When a neutral missing Ga atom (site 2 of 2) in monoclinic ordered In$_{0.4}$Ga$_{0.6}$P [C2, no. 5] (30 atoms per supercell) is calculated with DFT-HSE06, the calculated widest gap near the Fermi level is 1.749 eV and the calculated gap between filled and empty levels is 0.000 eV. When In0.4Ga0.6P (alloy, F-43m) is measured, the band gap is 1.85 eV (approximate, 30-35 nm film made by In ion implantation into GaP(111) and annealing). When trigonal Ca$_2$SCl$_2$ [P$\bar{3}$m1, no. 164] is calculated with HSE06+BSE, the binding energy of the lowest direct exciton is 0.848 eV, the energy of the lowest bright exciton is 4.493 eV and the refractive index at 589 nm with excitons is 1.993. When rhombohedral perovskite CuLaO$_3$ is calculated with BEEF-vdW, the density of states within about 0.4 eV of the Fermi level is 0.258 states/eV per atom. We ran r2SCAN+rVV10 on trigonal Sn$_2$Zr$_2$S$_3$Se$_5$ [P3m1, no. 156] and found that its lattice constant a is 3.756 Å and its lattice constant c is 24.32 Å. We ran BEEF-vdW on orthorhombic Sn$_4$Pd [Ccce, no. 68] and found that its volume is 25.7 Å³/atom. In the lab, it shows a volume of 23.55 Å³/atom (diffraction). When rhombohedral InRbS$_2$ [R$\bar{3}$m, no. 166] is calculated with MN15, the calculated band gap is 3.97 eV. When a neutral Ga-on-As antisite (site 4 of 4) in trigonal ordered Ga$_{0.25}$Al$_{0.75}$As [P3m1, no. 156] (32 atoms per supercell) is calculated with DFT-PBEsol, the largest spin moment on one atom is 0.015 μB. We ran DFT-PBEsol on MnFe3Co [Imm2] (remark: doubtful) and found that its density of states within about 0.2 eV of the Fermi level is 1.262 states/eV per atom, its spin polarisation near the Fermi level is -18.73 %, its shear modulus (Hill average) is 162.7 GPa, its Young's modulus (Hill average) is 396.3 GPa, its largest spin moment on one atom is 1.434 μB and its Poisson's ratio (Hill average) is 0.218. We ran SOGGA11 on a Cd substitutional on Zr in orthorhombic ZrCaO$_3$ [Pnma, no. 62] (substitution level 1/8) (remark: doubtful: it includes the strain energy of another functional's geometry) and found that its substitution energy is 10.92 eV. When triclinic InSc$_5$Sb$_2$Te$_4$ [P1, no. 1] is calculated with DFT-PBEsol, the calculated band gap is 0.00 eV. We ran r2SCAN+rVV10 on an In substitutional on Cd (site 1 of 2) in rhombohedral Zn$_2$Cd$_2$S$_3$Se [R3m, no. 160] (substitution level 1/8) and found that its calculated widest gap near the Fermi level is 1.299 eV and its calculated gap between filled and empty levels is 0.000 eV. We ran DFT-HSE06 on an Ir substitutional on Pd in orthorhombic PdMg$_2$O$_4$ [Cmmm, no. 65] (substitution level 1/4) and found that its lattice constant a is 5.963 Å, its lattice constant b is 8.469 Å, its lattice constant c is 3.009 Å, its mean distance from the doped site to its 6 nearest neighbours is 1.999 Å and its change in volume per atom is 0.586 %. We ran DFT (LDA) on RhCu2Al4 [Cmmm] and found that its density of states within about 0.4 eV of the Fermi level is 0.229 states/eV per atom. We ran PBEsol+DMFT on CuFeSb [R-3m] and found that its largest lasting moment of a d shell in the paramagnet is 1.069 μB and its largest instantaneous moment of a d shell is 2.007 μB. We ran r2SCAN+D3(BJ) on an In substitutional on Si in monoclinic SiS$_2$ [P2$_1$/c, no. 14] (doped with 25% indium) and found that its net spin moment of the cell is 1 μB and its largest spin moment on one atom is 0.339 μB. When a (001)-oriented monoclinic Zn$_2$SiF$_8$ surface [C2/m, no. 12] (8.5 Å thin film) is calculated with r2SCAN+D3(BJ), the electron affinity is 3.26 eV. We ran DFT-HSE06 on a (110)-oriented tetragonal Pt$_4$CoFe$_3$ surface [P4/mmm, no. 123] (3.8 Å thin film) and found that its calculated band gap is 0.00 eV. When a neutral missing Au atom (site 2 of 5) in orthorhombic Sn$_2$In$_6$AgAu$_7$ [Pmm2, no. 25] (relative to the pure elements, supercell of 32 atoms) is calculated with DFT-PBEsol, the formation energy is 0.75 eV. We ran N12 on a (11$\bar{2}$0)-oriented rhombohedral Al$_2$Cu$_2$Co$_3$ surface [R3m, no. 160] (3.9 Å thin film) and found that its net magnetic moment is 0.65 μB/atom. When the (010) surface of Ti3MoSi4 [Cmc21] (9.9 Å film) is calculated with DFT-HSE06, the calculated band gap is 0.00 eV. When a (11$\bar{2}$0)-oriented rhombohedral Co$_2$VSi$_3$ surface [R3m, no. 160] (3.7 Å thin film) is calculated with HISS (remark: doubtful: it includes the strain energy of another functional's geometry), the surface energy is 2.30 J/m2. When W substituting for Mo (14-fold site) in Mo5Cr4 [I4/mmm] (10% W) is calculated with r2SCAN+rVV10, the density of states within about 0.4 eV of the Fermi level is 0.677 states/eV per atom. When a neutral missing Hf atom (site 1 of 2) in monoclinic Hf$_4$In$_2$ScN$_7$ [C2/m, no. 12] (28 atoms per supercell) is calculated with DFT (LDA), the density of states within about 0.4 eV of the Fermi level is 0.177 states/eV per atom. We ran DFT-HSE06 on a neutral Si-on-Ge antisite (site 8 of 8) in orthorhombic Ge$_2$Si [Pmm2, no. 25] (48 atoms per supercell) and found that its calculated widest gap near the Fermi level is 0.876 eV and its calculated gap between filled and empty levels is 0.876 eV. We ran PBEsol+D3(BJ) on tetragonal ordered MgS$_{0.2}$Se$_{0.8}$ [I$\bar{4}$, no. 82] and found that its mean electron effective mass is 0.20 m_e. We ran DFT-r2SCAN on hexagonal In$_2$PdHf$_6$ [P$\bar{6}$2m, no. 189] and found that its lattice constant a is 8.078 Å and its lattice constant c is 3.396 Å. When monoclinic LiP [P2$_1$/c, no. 14] is calculated with B3LYP, the calculated widest gap near the Fermi level is 2.017 eV and the calculated gap between filled and empty levels is 2.017 eV. When PbCl2-type CaF$_2$ is calculated with evGW0@r2SCAN, the calculated widest gap near the Fermi level is 11.68 eV and the calculated gap between filled and empty levels is 11.68 eV. Measurements on CaF2 (Fm-3m) find a band gap of 12.1 eV (bulk). When Co substituting for Mo in γ-MoC [P-6m2] (1 in 18) is calculated with DFT-HSE06, the density of states within about 0.4 eV of the Fermi level is 0.178 states/eV per atom. When the neutral C interstitial in tetragonal SnHf$_2$Sb$_3$ [P$\bar{4}$m2, no. 115] (relative to the pure elements, supercell of 24 atoms) is calculated with BLYP (remark: doubtful: it includes the strain energy of another functional's geometry), the formation energy is 1.61 eV. We ran MACE-MPA-0 (machine-learned potential) on monoclinic Pb$_3$SnCa$_2$Eu [C2/c, no. 15] and found that its highest zone-centre vibration of the computed cell is 157.9 cm⁻¹ and its energy of mixing from EuCa2Sn4 and EuCa2Pb4 in the Immm structure is 1.157 meV/atom. We ran optB88-vdW on a (100)-oriented tetragonal AuCuCs$_2$Cl$_6$ surface [I4/mmm, no. 139] (14.2 Å thin film) (remark: doubtful: the result may owe much to the strain of another method's geometry) and found that its calculated band gap is 0.97 eV.